Simulation summary

At the LDA (VWN) level, Ni4ZnPb in P-6m2 (remark: doubtful) shows a DOS within ~0.2 eV of EF of 0.670 states/eV per atom. At the PBE+D3(BJ) level, NiPS3 in C2/m (+3.6% uniaxial strain along [010], other dimensions held) (remark: not the ground state) shows a calculated E_gap of 0.0 eV. Experiment gives NiPS3 (C2/m) an optical gap of 1.8 eV (roughly, the onset of absorption above weak d–d peaks, between 10 and 400 K, by spectroscopic ellipsometry, on a single crystal).